Calculated properties

Calculations on a sheet of Cr2Se2Te (two layers, parallel, Te over a deeper Se) with LDA yield a theoretical band gap E_g of 0.00 eV.
Calculations on a sheet of Bi3N4 with LDA yield a theoretical band gap E_g of 0.00 eV.
Calculations on SnPbS2 (space group Pmn21) (2 + 2 superlattice) with HSE06@PBE yield a theoretical band gap E_g of 1.52 eV. In experiments on SnPbS2 (Pnma), the optical gap is 1.05 eV.
With rev-vdW-DF2, we obtain for a sheet of GeBiSbS4 (two layers, parallel, S over Ge) a theoretical band gap E_g of 0.00 eV.
Calculations on Pb2CSn (space group P63mc) with TPSS yield a theoretical band gap E_g of 0.00 eV.
With LDA, we obtain for A15 V3Si (space group Pm-3n) a theoretical band gap E_g of 0.00 eV. Measurements on it find a band gap of 0 eV (a metal, no gap).
With GW (G0W0@PBE), we obtain for ScAlB2N4 (space group P3m1, no. 156) (1 + 1 superlattice) a theoretical band gap E_g of 3.13 eV.
With BLYP, we obtain for MnFeCo2Pt2Ni2 (space group Pmmm) (2 + 2 superlattice) a theoretical band gap E_g of 0.00 eV.
Calculations on Y4AlGaN6 (space group P-3m1) (1 + 1 superlattice) with HSE06@PBE yield a theoretical band gap E_g of 1.84 eV.
With rVV10, we obtain for W2SSe3 (space group P-3m1) a theoretical band gap E_g of 0.65 eV.
With PBE, we obtain for AgIr (space group P4/nmm) (2 + 2 superlattice) a theoretical band gap E_g of 0.00 eV.
Calculations on B4N2AsP (space group R3m, no. 160) (2 + 2 superlattice) with GFN1-xTB (tight binding) (remark: doubtful: so small a gap may close between the k-points) yield a theoretical band gap E_g of 0.07 eV.
Calculations on TiSnS2Te2 (space group P3m1, no. 156) with PBE+D3(BJ) yield a theoretical band gap E_g of 0.00 eV.
With HSE06@PBE, we obtain for half-Heusler HfPdSn (space group F-43m) a theoretical band gap E_g of 0.49 eV.
With HSE06@PBE, we obtain for K2CdPbPSb (space group Pm, no. 6) (1 + 1 superlattice) a theoretical band gap E_g of 0.55 eV.
Calculations on a sheet of BiSbSe3 (two layers, parallel, Se over Se) with HSE06 yield a theoretical band gap E_g of 0.91 eV.